| formula | space group | theory | result | expt. |
|---|---|---|---|---|
| Fe5Mn3Ca5Sr3O24 | P1, no. 1 | HSE | largest unsigned sphere-projected magnetic moment among iron sites 3.56 μ_B; largest unsigned sphere-projected magnetic moment among manganese sites 2.77 μ_B | - |
| Sc2NiGeSi | C2/m | HSE | largest unsigned sphere-projected magnetic moment among scandium sites 0.19 μ_B | - |
| Mn2BiCl8 | P-1, no. 2 | HSE | largest unsigned sphere-projected magnetic moment among manganese sites 4.14 μ_B | - |
| TiBrCl2 | Amm2, no. 38 | HSE | largest unsigned sphere-projected magnetic moment among titanium sites 0.73 μ_B | - |
| FeTlCl3 | C2/c, no. 15 | HSE | largest unsigned sphere-projected magnetic moment among iron sites 3.58 μ_B | - |
| BaCoSe2O6 | Pnma, no. 62 | HSE | largest unsigned sphere-projected magnetic moment among cobalt sites 2.64 μ_B | - |
| NiAgF3 | Cmcm, no. 63 | HSE | largest unsigned sphere-projected magnetic moment among nickel sites 1.75 μ_B | - |
| CuF2 | C2/m, no. 12 | HSE | largest unsigned sphere-projected magnetic moment among copper sites 0.83 μ_B | CuF2 (P21/c): ordered moment = 0.75 μB (for Cu, at 1.9 K, by neutron diffraction, on a powder) |
| In2BiCaO6 | R3, no. 146 | HSE | largest unsigned sphere-projected magnetic moment among oxygen sites 0.19 μ_B; largest unsigned sphere-projected magnetic moment among bismuth sites 0.12 μ_B | - |
| CuZn4Te4O12Cl2 | P-1, no. 2 | HSE | largest unsigned sphere-projected magnetic moment among copper sites 0.74 μ_B | - |
| IrNiTlCl6 | P312, no. 149 | HSE | largest unsigned sphere-projected magnetic moment among nickel sites 1.69 μ_B | - |
| PdAgNa2O4 | P2/m, no. 10 | HSE | largest unsigned sphere-projected magnetic moment among silver sites 0.46 μ_B; largest unsigned sphere-projected magnetic moment among oxygen sites 0.26 μ_B | - |
| PdCdCuO4 | Imma, no. 74 | HSE | largest unsigned sphere-projected magnetic moment among copper sites 0.74 μ_B; largest unsigned sphere-projected magnetic moment among oxygen sites 0.12 μ_B | - |
| KCdTiCl6 | C2/c | HSE | largest unsigned sphere-projected magnetic moment among titanium sites 0.83 μ_B | - |
| MnHg2KBr8 | P-1, no. 2 | HSE | largest unsigned sphere-projected magnetic moment among manganese sites 3.95 μ_B | - |
| SnCuH2F8 | P-1, no. 2 | HSE | largest unsigned sphere-projected magnetic moment among copper sites 0.83 μ_B | - |